Calculated properties

With HSE, we obtain for GaAu3Te4 [I-42m] a calculated energy gap of 0.0 eV.
Calculations on Heusler InPd2Mn (biaxial ε∥ = +1%, (001) plane) with r²SCAN yield a mean density of states in a window of roughly ±0.2 eV centred on EF of 0.413 states/eV per atom, an average band velocity magnitude at EF of 8.479 10⁵ m/s, a near-EF spin polarization of -17.44 %, a largest local magnetic moment (spin contribution) of 4.309 Bohr magnetons, a mL (most magnetic element) of 0.006 Bohr magnetons and a ΔE vs. the undeformed cell of 0.525 meV/atom. When unstrained InPd2Mn (Fm-3m) is measured, the ordered moment is 4.3 μB (powder, for Mn, neutron diffraction).
Calculations on RuW3Ta4 [C2/m] with BLYP yield a mean density of states in a window of roughly ±0.4 eV centred on EF of 0.518 states/eV per atom.
With HSE, we obtain for ScGe2 [C2/m] (remark: doubtful: it includes the strain energy of another functional's geometry) a formation energy from the elements of -0.4 eV per atom.
With HSE, we obtain for CuRh2NbTi [Ama2] a calculated energy gap of 0.0 eV.
Calculations on Ta5Nb4 [Fmmm] (-2.25% uniaxial strain along [010], other dimensions held) with HSE yield a calculated energy gap of 0.0 eV.
Calculations on CuS [C2/c] with BEEF-vdW (remark: doubtful: it relaxed to a cell whose proportions differ from the given one's by over 8%) yield a V/N of 18 Å³/atom. Experimentally, CuS (P63/mmc) has a volume of 16.82 Å³/atom (55 K, diffraction).
With rVV10, we obtain for W2Re2S7Te [Pm] a bulk elastic modulus of 49 GPa.
Calculations on Ni3Mo [Pmmn] (biaxial ε∥ = -2.4%, (010) plane) with r²SCAN yield a lattice parameter a of 4.097 Å, a lattice constant b of 5.088 Å, a c-axis lattice parameter of 4.313 Å, a calculated density of 10.05 g/cm^3, a ⟨dNN⟩ of 2.474 Å and a shortest Ni nearest-neighbour distance of 2.468 Å. In the lab, Ni3Mo (oP8, Pmmn) shows a = 5.06 Å (on the paper's own axes).
Calculations on Ba2PbWO6 [C2/m] with WC (remark: doubtful: it includes the strain energy of another functional's geometry) yield a formation energy from the elements of -2.4 eV per atom.
Calculations on Cs2H2Te [C2/c] with r²SCAN yield a calculated smallest direct gap of 3.282 eV.
Calculations on MnNa2SiSe4 [P-4] with mBEEF yield a net spin moment of 0.0 μ_B/atom.